Calculated properties

| crystal | space group | system | functional | remark | mean atomic volume [Å³/atom] | experiment |
|---|---|---|---|---|---|---|
| IrNiSi2 | Pmm2, orthorhombic | - | PBEsol | - | 12.4 | - |
| HfSi | Cmmm | - | PBE | - | 17.8 | HfSi (Pnma): volume 16.97 Å³/atom (diffraction) |
| rutile TiO2 | P42/mnm | -0.8% uniaxial strain along [001] | r2SCAN | - | 10.4 | unstrained TiO2 (P42/mnm): volume 10.40 Å³/atom (diffraction) |
| InGaAlP3 | Imm2, orthorhombic | - | GFN1-xTB (tight binding) | - | 23.1 | - |
| WTi2Se6 | C2/m, monoclinic | - | rVV10 | - | 22.0 | - |
| Cd4S3Se | Pm | - | PBEsol | - | 25.6 | - |
| ordered Ge0.25Si0.75 | Cmcm, orthorhombic | +4.5% [001] uniaxial strain | Tersoff (force field) | - | 21.1 | - |
| LaRhSn3 | I4mm, tetragonal | - | r2SCAN | - | 25.1 | - |
| Sc5In2N7 | C2/m, monoclinic | - | PBEsol | - | 11.6 | - |
| cubic indium nitride | - | - | PET-OMAD-S (machine-learned potential) | - | 15.5 | InN (P63mc): volume 15.39 Å³/atom (diffraction) |
| ordered AlP0.75As0.25 | Cm, monoclinic | -2.4% [010] uniaxial strain | r2SCAN | - | 20.8 | - |
| ordered In0.75Al0.25Sb | R3m, rhombohedral | - | MACE-MPA-0 (machine-learned potential) | - | 34.5 | - |
| ordered In0.25Ga0.25Al0.5N | P3m1, trigonal | - | PBE | - | 12.2 | - |
| CsAuBr2Cl | Cm, monoclinic | at 2 GPa | PBE | - | 31.8 | - |
| ordered Zn0.25Cd0.75Te | P-43m, cubic | - | r2SCAN | - | 33.3 | - |
| CuPt-ordered GaAs0.5Sb0.5 | R3m, rhombohedral | - | PBEsol | - | 25.6 | - |
| WVS2Te2 | P3m1, trigonal | - | PBE+D3(BJ) | - | 20.4 | - |
| GdGa3B4O12 | R32, rhombohedral | - | PBE+U | - | 10.0 | - |
| LaTaP2Cl2 | R-3m | at 6 GPa | PBEsol | doubtful: it relaxed to a cell whose proportions differ from the given one's by over 8% | 19.4 | - |
| Ti | P6/mmm | - | r2SCAN | - | 17.0 | Ti (P63/mmc): volume 17.66 Å³/atom (diffraction) |
| GeSi2O6 | C2, monoclinic | +2.4% (001) biaxial strain | SevenNet-l3i5 (machine-learned potential) | - | 14.2 | - |
| cadmium gallate | R3m, rhombohedral | - | GFN1-xTB (tight binding) | - | 13.4 | - |
| TlGaPAs | Pmm2 | - | PET-OMat-S (machine-learned potential) | - | 26.1 | - |
| Ti2TaWCo8 | R3m | +2% biaxial strain in the (0001) plane | EAM (force field) | - | 13.3 | - |